compound  symmetry  system  method  average volume per atom [Å³/atom]  expt.
β-USi2  P6/mmm  +3% biaxial strain in the (10-10) plane  PET-OMat-S (machine-learned potential)  18.4  unstrained USi2 (P6/mmm): volume = 20.08 Å³/atom (diffraction)